compound & symmetry & case & functional & computed bandgap energy [eV] & measured \\
\hline
silica & I$\bar{4}$2d & uniaxial [110] strain of +1% & HISS & 8.49 & unstrained SiO2 (phase not stated): band gap = 9.0 eV (indirect) \\
NbVN$_2$ & Pmm2 & periodic 2/2 multilayer & HSEsol & 0.00 & - \\
InGa$_4$P$_3$As$_2$ & R3m & - & HSE06 & 1.57 & - \\
YSc$_3$S$_4$ & Pm$\bar{3}$m & - & mBEEF & 0.00 & - \\
CsLaTeSe & R3m & - & HSEsol & 2.38 & - \\
CdZn$_2$WAs$_4$ & I$\bar{4}$2m & - & HSE06 & 0.00 & - \\
bismuth oxytelluride & I4/mmm & - & HISS & 0.48 & - \\
L12 CrNi$_3$ & - & - & HSEsol & 0.00 & - \\
silicon diselenide & Ibam & P = 6 GPa & revPBE0 & 2.84 & SiSe2 (phase not stated) at ambient pressure: band gap = 2.4 eV \\
zircon-type hafnium silicate & - & uniaxial [001] strain of +1% & SCAN+rVV10 & 5.99 & unstrained HfSiO4 (amorphous): band gap = 6.0 eV \\
Cd$_2$HgZnTe$_4$ & P3m1 & - & HSE06 & 0.98 & - \\
B5Al2P4As3 & R3m & - & rev-vdW-DF2 & 0.00 & - \\
In$_2$Al$_4$P$_3$Sb$_3$ & P3m1 & - & HSE06 & 0.25 & - \\
Ca$_2$ScNbO$_6$ & R$\bar{3}$ & - & r²SCAN & 3.80 & - \\
Rb$_2$HfCl$_4$Br$_2$ & I4/m & - & r²SCAN & 4.16 & - \\
thallium oxychloride & Pmmn & - & DD-RSH-CAM+SOC & 2.77 & - \\
Ga$_4$BAs$_5$ & I$\bar{4}$m2 & - & HSE06 & 1.27 & - \\
ZrNbGeS$_6$ & P3m1 & - & PBEsol+DMFT & 0.00 & - \\
ZrSi$_2$N$_4$ & R3m & using the ZrGe$_2$N$_4$ cell parameters & HSEsol & 2.82 & - \\
GaB$_4$As$_3$PSb & P1 & - & HSE06 & 1.52 & - \\
Ca$_4$ZnCdAs$_4$ & Cm & - & vdW-DF2 & 0.63 & - \\
Lu$_2$ZnC & P6$_3$/mmc & using the Sc$_2$ZnC cell parameters & r2SCAN+SOC & 0.00 & - \\
CsPbCO3F & P-6m2 & +1.5% biaxial strain in the (0001) plane, other dimensions held & SCAN & 3.89 & unstrained CsPbCO3F (P-6m2): band gap = 4.1 eV (experimental value quoted from Tran et al. 2014) \\
Sb$_4$AlN$_5$ & I$\bar{4}$m2 & - & vdW-DF2 & 0.00 & - \\
Cd$_3$Sc$_3$As$_3$Se$_2$S & Cm & - & HSE06 & 2.39 & - \\
TiOsGa$_2$ & F$\bar{4}$3m & using the TiOsAl$_2$ cell parameters & HSE06 & 0.00 & - \\
Al4AsSe3 & I4/mmm & - & r²SCAN & 0.00 & - \\
wurtzite zinc sulfide & P6$_3$mc & - & DD-r2SCANH & 4.03 & band gap = 3.91 eV (2H, 2 K, gap at Gamma) \\
Mo$_5$Ir & Cmmm & - & WC & 0.00 & - \\
Cu2HgSiSTeSe2 & Cm & - & HSE06 & 1.03 & - \\
CuNb$_2$Sb$_3$ & P$\bar{4}$m2 & uniaxial [001] strain of +1.5% & vdW-DF2 & 0.00 & - \\
PdNiB$_2$ & Pmn2$_1$ & - & r2SCAN+rVV10 & 0.00 & - \\